DFT results

Task: estimate the rigid-ion Morse (force field) result for Ruddlesden-Popper Ba2ZrO4 [I4/mmm].
Answer: cell volume per atom 17.0 Å^3/atom
As measured, it has a volume of 17.16 Å³/atom (diffraction).

Q: What does HISS give for Mg₄PdPt₂ [R3̄m, rhombohedral] (remark: without LO-TO splitting)?
A: The highest-frequency Γ mode without LO–TO splitting is 304 1/cm.

Q: What does r2SCAN give for Sr₂RuAlO₆ [Fm3̄m, cubic] (+2% (001) biaxial strain) (remark: not the ground state)?
A: The calculated electronic band gap is 0.49 eV.

Task: estimate the HLE17 result for Ta2CoIrSi2 [P-4m2].
Answer: harmonic average of the effective mass of holes over crystal directions 0.475 m_e

Task: estimate the PBEsol result for UCu₂P₂O₁₀ [C2/m, monoclinic] (+3% (010) biaxial strain, out-of-plane dimension fixed).
Answer: maximum local spin moment 0.598 Bohr magnetons, E_strain 13.17 meV/atom and direction-averaged in-plane stress σip (positive for tension) 5.027 GPa

Q: What does HISS give for B2 TiRu [Pm-3m]?
A: The cell volume per atom is 14.2 Å^3/atom.
Experiment gives it a volume of 14.47 Å³/atom (diffraction).

Task: estimate the PET-MAD-S 1.6 (machine-learned potential) result for Al₄NP₂As [P3m1, trigonal].
Answer: formation energy from the elements -0.64 eV per atom

Q: What does HSE06 give for Ga₄P₃N [Pm3̄m, cubic] (lattice parameters set to Ga₄As₃N values)?
A: The calculated electronic band gap is 0.00 eV.

Task: estimate the SevenNet-0 (machine-learned potential) result for Sn₂GeTe₃ [C2/c, monoclinic].
Answer: formation energy from the elements -0.25 eV per atom

Task: estimate the r2SCAN result for SnTe [P63/mmc].
Answer: cell volume per atom 32.9 Å^3/atom
As measured, SnTe (Fm-3m) has a volume of 31.45 Å³/atom (diffraction).

Q: What does PBEsol give for RbCuAlF₆ [P312, trigonal]?
A: The net spin moment is 0.11 Bohr magnetons per atom.

Task: estimate the SevenNet-0 (machine-learned potential) result for nickel(II) antimonate [Cmmm, orthorhombic].
Answer: frequency of the lowest Γ-point optical mode (negative values denote imaginary frequencies) 94.17 1/cm

Q: What does sX-LDA give for SrHOCl [P6₃mc, hexagonal] (+1.5% (112̄0) biaxial strain)?
A: The calculated Eg^dir is 5.899 eV.

Task: estimate the SevenNet-l3i5+D3(BJ) (machine-learned potential) result for BeFeSi [I4mm, tetragonal].
Answer: incompressibility 178 GPa

Q: What does PET-OMat-S (machine-learned potential) give for NiAu₅ [C2/m, monoclinic]?
A: The cell volume per atom is 16.8 Å^3/atom.

Q: What does rSCAN give for NbCo₂Si [Fm3̄m, cubic]?
A: The near-Fermi-level density of states (DOS, window half-width ≈ 0.2 eV) is 0.353 states/eV per atom, the average Fermi velocity is 4.363 10⁵ m/s, the spin polarization ratio near the Fermi energy is 75.69 % and the maximum local spin moment is 1.373 Bohr magnetons.

Task: estimate the HSE06+D3 result for C₄H₆N₂Se₃ [P2₁/c, monoclinic].
Answer: calculated electronic band gap 3.22 eV

Task: estimate the optB88-vdW result for Ti₂TaRu₃ [Cmmm, orthorhombic].
Answer: near-Fermi-level density of states (DOS, window half-width ≈ 0.2 eV) 0.714 states/eV per atom

Task: estimate the r2SCAN-L result for ordered GaI₀.₅Br₀.₅ [C2/m, monoclinic].
Answer: harmonic average of the effective mass of holes over crystal directions 0.170 m_e

Q: What does HSEsol give for Ni₅PbGe [P4/mmm, tetragonal]?
A: The frequency of the lowest Γ-point optical mode (negative values denote imaginary frequencies) is 98.32 1/cm.

Task: estimate the PBEsol result for Mg₂BeCd₃S₆ [P3m1, trigonal] (remark: without LO-TO splitting).
Answer: highest-frequency Γ mode without LO–TO splitting 600 1/cm

Task: estimate the r2SCAN result for Ba3Mg2Cu2Bi4 [P-3m1].
Answer: elastic stiffness c33 63.78 GPa, elastic stiffness c44 26.96 GPa, Poisson's ratio (Voigt–Reuss–Hill average) 0.228, polycrystalline longitudinal sound velocity 3.350 km/s, aggregate shear-wave velocity VS 1.990 km/s and Debye temperature derived from elastic moduli 206.1 K

Task: estimate the WC result for cadmium metatitanate [I4/mcm, tetragonal].
Answer: conduction-band effective mass 0.32 m_e

Q: What does r2SCAN give for Au₄AgPd [C2/m, monoclinic]?
A: The calculated electronic band gap is 0.00 eV.